[DFT-PBEsol] trigonal As1 Ga6 P5 (P3m1), neutral Ga vacancy (site 6 of 6), cell size N_atoms = 36: mean outward shift of the defect site's first shell of neighbours = -0.331 Å, largest shift of a host atom = 0.369 Å
[HSE06@PBE] orthorhombic Ca1 Cd1 O8 S2(010) surface (Amm2), 10.4 Å thick: electron affinity = 3.34 eV
[DFT (r2SCAN)] hexagonal As1 B1 (P63/mmc), sheet, 3-layer stack: ionization energy = 5.18 eV
[DFT-PBE] orthorhombic Ge1 O4 Si1(010) surface (Cmmm), 9.2 Å thick: surface energy = 1.04 J/m2
[HSE06@PBE] gallium nitride GaN, (10-10)-oriented surface, 11.2 Å thick: electron affinity = 3.89 eV; vs experiment: electron affinity 4.06 eV ((10-10) face, scanning tunnelling spectroscopy in vacuum)
[DFT-PBEsol] Sb2 Se3, sheet: calculated band gap = 0.47 eV
[DFT (LDA)] ScSbSeTe2 (R3m): volume = 27.5 Å³/atom
[HSE06@PBE] cubic F3 H1 Na4 (Pm-3m): calculated band gap = 6.60 eV
[DFT (r2SCAN)] monoclinic Cd2 Hg1 S2 Se1 (Cm): mean electron mass = 0.08 m_e
[PBE0@PBE] β-SiC(110) surface, H-capped slab of thickness 4.6 Å: calculated smallest direct gap = 4.522 eV; vs experiment: bulk SiC (cubic, F-43m): smallest direct gap 6.0 eV (300 K)
[DFT-PBEsol] MgNi2Ga (Fm-3m), Mn substituting for Mg, 1 in 8: substitution energy = 0.18 eV
[PET-OMat-S+D3(BJ) (machine-learned potential)] trigonal tin platinum sulfide SnPt3S8 (P-3m1), sheet, 1 layer thick: cleavage energy = 0.49 J/m2
[SevenNet-0 (machine-learned potential)] rhombohedral Co-Ni compound CoNi (R-3m): energy of formation = -0.01 eV/atom
[PET-OMat-S (machine-learned potential)] monoclinic Ba2 O6 Sb1 V1 (Pm) (remark: doubtful: it relaxed to a cell whose proportions differ from the given one's by over 8%): shear modulus (Hill average) = 23.99 GPa, Young's modulus (Hill average) = 63.96 GPa, Poisson's ratio (Hill average) = 0.333, longitudinal speed of sound in a polycrystal = 4.417 km/s, transverse speed of sound in a polycrystal = 2.211 km/s, elastic Debye temperature = 279.8 K
[MACE-MPA-0 (machine-learned potential)] tetragonal Se1 Te2 Zn3 (I-4m2), neutral Te-on-Se antisite defect, 30-atom cell, chemical potentials of the pure elements: defect formation energy = 0.33 eV
[LAK] Co3V2Si4 (P-3m1): density of states within about 0.4 eV of the Fermi level = 0.374 states/eV per atom
[DFT-PBE] tetragonal BaWO4, neutral interstitial O, 24-atom cell, chemical potentials of the pure elements: defect formation energy = 1.21 eV
[DFT-PBE] tetragonal Rh-Pb compound RhPb2(101) surface (I4/mcm), 4.5 Å thick: mean distance to the nearest neighbour = 2.772 Å, distance between the film's outermost nuclei = 3.112 Å, shortest distance between two atoms = 2.756 Å
[WC] monoclinic Ge1 N2 O1 Si1(001) surface (P21), 4.8 Å thick (remark: doubtful: it includes the strain energy of another functional's geometry): surface energy = 1.53 J/m2
[PET-OMAD-S (machine-learned potential)] trigonal Ag-Cu-Zn compound AgCuZn3 (P3m1): volume = 15.3 Å³/atom
[HSE06@PBE] orthorhombic barium strontium oxide BaSr4O5 (Immm): calculated smallest direct gap = 4.115 eV
[hybrid DFT (HSE06)] tetragonal cesium manganese antimonide CsMnSb (P4/nmm): calculated widest gap near the Fermi level = 1.434 eV, calculated gap between filled and empty levels = 1.434 eV, largest spin moment on one atom = 4.310 μB; vs experiment: ordered moment 4.31 μB (powder, for Mn, 10 K, neutron diffraction)
[PBE+D3(BJ)] trigonal Ga4 Se1 Te3 (P3m1), Se-site S, substituted fraction x = 1/4: calculated widest gap near the Fermi level = 0.274 eV, calculated gap between filled and empty levels = 0.274 eV
[DFT-PBE] rhombohedral B1 In1 P2(11-20) surface (R3m), 3.6 Å thick: electron affinity = 4.24 eV
[MACE-MPA-0 (machine-learned potential)] monoclinic Ge1 N8 Si5 (Pm): volume = 10.9 Å³/atom
[DFT-PBEsol] ruthenium phosphide RuP, (100) film, approximately 8 Å thick: density of states within about 0.2 eV of the Fermi level = 0.802 states/eV per atom
[HSE06@PBE] BP, (110) film, about 10 Å thick: electron affinity = 4.73 eV
[RPBE] HfTaNb2N4 (P3m1): density of states within about 0.4 eV of the Fermi level = 0.239 states/eV per atom
[MACE-MPA-0 (machine-learned potential)] tetragonal magnesium zinc sulfide MgZn4S5 (I-4) (remark: without LO-TO splitting): top optical phonon = 328 cm-1
[DFT-PBE] tetragonal lead tin selenide PbSnSe2(100) surface (P4/nmm), 4.3 Å thick: surface energy = 0.14 J/m2
[DFT-PBEsol] trigonal Ca1 O2 Te1 Ti1(11-20) surface (P3m1), 5.5 Å thick: electron affinity = 3.61 eV
[DFT-PBEsol] HfZr2TiO8 (Fmm2), N substituting for O (4-fold site), 1 in 16 (remark: doubtful: it relaxed to a cell whose proportions differ from the given one's by over 8%): substitution energy = 5.31 eV